{"formula": "TiNbRuAl", "sg": "F-43m", "xc": "MACE-MPA-0 (machine-learned potential)", "volume [Å³/atom]": 16}
{"formula": "ZrTi3O8", "sg": "C222", "case": "+1.2% (100) biaxial strain", "xc": "rigid-ion Morse (force field)", "volume [Å³/atom]": 12}
{"formula": "Pt4AgZnIn2", "sg": "P4/mmm", "xc": "DFT (PBE)", "volume [Å³/atom]": 17}
{"formula": "Be3CdO4", "sg": "I-42m", "xc": "DFT (r2SCAN)", "volume [Å³/atom]": 9}
{"formula": "ZnB4Sn", "sg": "Pmmm", "case": "at 16 GPa", "xc": "DFT (PBEsol)", "volume [Å³/atom]": 9}
{"formula": "HfSiC2", "sg": "R3m", "xc": "PET-MAD-S 1.6 (machine-learned potential)", "volume [Å³/atom]": 13}
{"formula": "TaTi2Al6", "sg": "C222", "xc": "DFT (r2SCAN)", "volume [Å³/atom]": 17}
{"formula": "HfTi3O8", "sg": "Cmmm", "xc": "PET-OMat-S (machine-learned potential)", "volume [Å³/atom]": 11}
{"formula": "MgLu", "sg": "Pm-3m", "xc": "DFT-LDA", "volume [Å³/atom]": 24, "experiment": "volume 25.89 Å³/atom (diffraction)"}
{"formula": "CaCNBi", "sg": "R3m", "xc": "PET-OMat-S (machine-learned potential)", "volume [Å³/atom]": 24}
{"formula": "GaAlN2", "sg": "P3m1", "case": "+1% (11-20) biaxial strain", "xc": "PBE+D3", "volume [Å³/atom]": 11}
{"formula": "Ni3CuAl2", "sg": "P-6m2", "xc": "DFT (r2SCAN)", "volume [Å³/atom]": 12}
{"formula": "Sn2Si5C2Ge5", "sg": "R3m", "case": "+2% uniaxial deformation along [0001]", "xc": "PET-MAD-S 1.6 (machine-learned potential)", "volume [Å³/atom]": 20}
{"formula": "CaZn2BiSb", "sg": "Pmmm", "xc": "DFT (PBEsol)", "volume [Å³/atom]": 28}
{"formula": "Pd3Cu3Sn2", "sg": "R-3m", "xc": "DFT (PBE)", "volume [Å³/atom]": 16}
{"formula": "NbRu3Al2", "sg": "P-3m1", "xc": "PET-OMat-S (machine-learned potential)", "volume [Å³/atom]": 14}
{"formula": "CdZnS2", "sg": "P3m1", "xc": "Stillinger-Weber (force field)", "volume [Å³/atom]": 22}
{"formula": "Rb2K2Co3O5", "sg": "P-1", "xc": "PBE+U", "volume [Å³/atom]": 17}
{"formula": "In5PSb4", "sg": "R3m", "case": "-1.5% uniaxial deformation along [0001]", "xc": "PET-OMAD-S (machine-learned potential)", "volume [Å³/atom]": 32}
{"formula": "NiFe", "sg": "R-3m", "case": "+1.5% (0001) biaxial strain", "xc": "SevenNet-0 (machine-learned potential)", "volume [Å³/atom]": 11, "experiment": "unstrained NiFe (P4/mmm): volume 11.49 Å³/atom (diffraction)"}
{"formula": "Sn2GeSi5", "sg": "P-42m", "xc": "SCAN", "volume [Å³/atom]": 24}
{"formula": "Na3AlP2", "sg": "C2/c", "case": "-3% (001) biaxial strain", "xc": "DFT (r2SCAN)", "volume [Å³/atom]": 21, "experiment": "unstrained Na3AlP2 (Ibam): volume 22.63 Å³/atom (diffraction)"}
{"formula": "MgZn3O4", "sg": "Pm", "xc": "rigid-ion Morse (force field)", "volume [Å³/atom]": 12}
{"formula": "hcp Zn", "sg": "P63/mmc", "xc": "PET-OMat-S (machine-learned potential)", "volume [Å³/atom]": 15, "experiment": "volume 15.21 Å³/atom (diffraction)"}